Simulation summary

monoclinic HfVSe2Te2 [P2/m, monoclinic]
functional: r2SCAN+D3(BJ)+SOC
magnetic moment per atom: 0.23 μB per atom

orthorhombic Y3TaN4 [Cmmm, orthorhombic], constrained to the Sc3TaN4 lattice
functional: DFT-PBEsol
electrical resistivity at 300 K: 9.5 μΩ·cm

In2PSb [Pmc21]
functional: MVS
average electron effective mass: 0.13 m₀

tetragonal CuAl2AsS2 [I-4m2, tetragonal]
functional: DFT-HSE06
lowest zone-centre optic mode frequency (negative when imaginary): 80.38 cm⁻¹

tetragonal ZrAuAg2 [I-4m2, tetragonal]
functional: DFT-PBEsol
electronic DOS in a window of about ±0.2 eV centered on the Fermi energy: 0.644 states/eV per atom
mean carrier speed at the Fermi energy: 4.255 10⁵ m/s
isotropic shear modulus μ (Hill approximation): 30.96 GPa
polycrystalline Young's modulus (Hill): 86.57 GPa
single-crystal elastic constant C11: 186.1 GPa
single-crystal elastic constant C12: 95.72 GPa

YZr2Al6 [P6/mmm]
functional: MS-B86bl
volume per atom: 19.0 Å3/atom

trigonal Zr2Sn2PtS10 [P-3m1, trigonal]
functional: rev-vdW-DF2
calculated lowest direct bandgap: 1.194 eV

orthorhombic SrCd2O3 [Immm, orthorhombic]
functional: DFT-r2SCAN
directionally averaged hole effective mass (harmonic mean): 1.093 m₀

orthorhombic Be2CdSSe2 [Cmc21, orthorhombic]
functional: PET-MAD-S 1.6 (machine-learned potential)
bulk modulus K: 71 GPa

cubic ScFe4Au [F-43m, cubic]
functional: r2SCAN+rVV10
E_f: -0.13 eV/atom

monoclinic Cd6SeS3Te2 [C2, monoclinic], strained +1.2% in shear between [100] and [010]
functional: Stillinger-Weber (force field)
remark: without LO-TO splitting
top zone-centre optical mode: 366 cm⁻¹

tetragonal MgZn2O3 [I-4m2, tetragonal], 8 GPa
functional: DFT-HSE06
calculated band-gap energy: 3.20 eV
observed: MgZn2O3 (alloy, P63mc): band gap 3.99 eV (film, optical transmission)

triclinic Sn7PbO12 [P1, triclinic]
functional: DFT-PBEsol
longitudinal sound speed in the polycrystalline material: 4.617 km/s
transverse acoustic velocity v_T in polycrystalline form: 2.505 km/s
Debye temperature Θ_D from the average sound velocity: 343.3 K

monoclinic Al2Si2SO5 [Cm, monoclinic]
functional: DFT-PBEsol
bulk modulus K: 135 GPa

rhombohedral Ag2ZrCl6 [R-3, rhombohedral], -1% (0001) biaxial strain
functional: r2SCAN+rVV10
E_strained − E_unstrained: 0.623 meV atom⁻¹
mean in-plane stress σ_∥ (positive = tensile): -0.410 GPa

monoclinic AuAsO4 [C2/c, monoclinic]
functional: DFT-r2SCAN
Debye temperature Θ_D from the average sound velocity: 214.6 K